Computed values

We ran GFN1-xTB (tight binding) on Pd7Ag (space group Fm-3m) and found that its cell volume per atom is 16.2 Å^3/atom.
When TaFeNi2 (space group Amm2) is calculated with r²SCAN, the cell volume per atom is 12.3 Å^3/atom.
We ran HSE06+D3 on ordered Ti0.25Zr0.75SSe (space group P3m1) (+1% [1-100] uniaxial strain) and found that its cell parameter a is 7.366 angstrom, its unit cell dimension c is 6.102 angstrom, its crystal density is 4.461 g/cm^3, its avg. NN distance rNN is 2.529 angstrom, its minimum distance from S to its nearest neighbors is 2.452 angstrom and its d_max from S to its first coordination shell is 2.549 angstrom.
We ran GGA-PBEsol on Y6RuO12 (space group R-3) and found that its formation enthalpy is -3.13 eV/atom.
We ran TM on B2 RhTi (space group Pm-3m) and found that its computed band gap is 0.00 eV. In the lab, RhTi (phase not stated) shows a band gap of 0 eV (a metal, no gap).
When Nb6V5Ni (space group Immm) is calculated with vdW-DF-cx, the density of states within about 0.4 eV of the Fermi energy is 1.274 states/eV per atom.
We ran GGA-PBEsol on gamma′-TiCo3 (+0.8% [111] uniaxial strain) and found that its cell volume per atom is 11.3 Å^3/atom. When unstrained TiCo3 (Pm-3m) is measured, the volume is 11.80 Å³/atom (diffraction).
When Cu2Ag7 (space group P-31m) (at 6 GPa) is calculated with r²SCAN, the density of states within about 0.2 eV of the Fermi energy is 0.223 states/eV per atom.
We ran DD-r2SCANH on Zn2SiO4 phase II (under an applied pressure of 2.5 GPa) and found that its computed band gap is 6.22 eV. Measurements on Zn2SiO4 (willemite, R-3) at ambient pressure find a band gap of 5.4 eV.
We ran vdW-DF3-opt1 on Pd2AuIn4 (space group C2/m) and found that its cell volume per atom is 21.4 Å^3/atom.
When La2STeH2 (space group P-3m1) (+1% [1-100] uniaxial strain) is calculated with PET-MAD-S 1.6+D3(BJ) (machine-learned potential), the strain energy is 0.716 meV/atom and the stress along the uniaxial loading direction (positive for tension) is 1.109 GPa.
We ran HSE on NbPt2Se5Te (space group P3m1) and found that its computed band gap is 0.00 eV.
We ran HSE on Na2NiSnO4 (space group P2/m) (spins parallel) and found that its computed band gap is 3.14 eV.
We ran r2SCAN0 on CCl3F3Si (space group C2/m) (+2.4% [100] uniaxial strain) and found that its computed Eg (direct) is 9.085 eV.
When Sr2NCl (space group R-3m) (with the lattice vectors of Ca2NCl) is calculated with PET-OMat-S (machine-learned potential) (remark: without LO-TO splitting), the highest Γ-point phonon frequency is 439 cm⁻¹.
When Ca2Ni2Al (space group Immm) is calculated with BEEF-vdW, the formation enthalpy is -0.33 eV/atom.
When TaW3S5Te3 (space group P3m1) (-1.5% biaxial strain in the (0001) plane) is calculated with DFT-LDA, the computed band gap is 0.00 eV.
When ScPt5As (space group P4/mmm) is calculated with PET-OMat-S (machine-learned potential), the cell volume per atom is 16.6 Å^3/atom.
When C4H6O2 (space group Fdd2) is calculated with LAK, the electron band mass is 1.60 m₀.
We ran r2SCAN+D3(BJ) on C6H8O2 (space group C2/c) (under an applied pressure of 8 GPa) (remark: without LO-TO splitting) and found that its highest Γ-point phonon frequency is 3282 cm⁻¹.
When gamma-Ge2SiN4 (-0.75% (001) biaxial strain) is calculated with DFT-LDA, the cell volume per atom is 9.0 Å^3/atom.
We ran WC on ordered Sr0.5Ca0.5RuO3 (space group P4/mmm) (with the lattice vectors of SrCaSn2O6) and found that its density of states within about 0.2 eV of the Fermi energy is 0.441 states/eV per atom, its spin polarization near the Fermi level is -5.33 % and its maximum site-projected spin moment is 1.435 μB.
We ran r²SCAN on Si-V and found that its computed band gap is 0.00 eV. As measured, Si (diamond-type) has a band gap of 1.1 eV (indirect).
When RbMnBi (space group P4/nmm) is calculated with rev-vdW-DF2, the maximum site-projected spin moment is 3.893 μB. When it is measured, the ordered moment is 4.24 μB (for Mn, at 4.2 K, by neutron diffraction, on a powder).
When CdAg3 (space group Pm-3m) is calculated with PBEsol+D3(BJ) (remark: doubtful: it includes the strain energy of another functional's geometry), the formation enthalpy is -0.02 eV/atom.
When AgAuZnSiS4 (space group I-4) is calculated with r²SCAN, the cell volume per atom is 20.5 Å^3/atom.
We ran r2SCAN+rVV10 on Fe3SnTe2 (space group P6_3/mmc) and found that its C13 is 8.09 GPa, its C33 is 45.89 GPa, its C44 is 11.61 GPa, its maximum site-projected spin moment is 2.934 μB and its νH is 0.319.
We ran PET-MAD-S 1.6 (machine-learned potential) on Hf3Pd2In3 (space group P-62m) and found that its cell volume per atom is 19.9 Å^3/atom.
When CdZrN2 (space group P3m1) is calculated with DD-RSH-CAM, the computed Eg (direct) is 2.409 eV.
When HfRh5 (space group Cmmm) is calculated with r²SCAN, the cell parameter a is 3.868 angstrom, the unit-cell edge length b is 11.74 angstrom, the unit cell dimension c is 3.868 angstrom, the crystal density is 13.10 g/cm^3, the avg. NN distance rNN is 2.703 angstrom and the minimum distance from Hf to its nearest neighbors is 2.735 angstrom.
When GaSCl (space group R3m) (with the lattice vectors of AlSCl) is calculated with HSE06+D3, the avg. NN distance rNN is 2.184 angstrom and the mean distance d_avg of the 4 nearest atoms from the Ga site is 2.266 angstrom.
We ran TASK on rhombohedral HoOF and found that its maximum site-projected spin moment is 3.870 μB.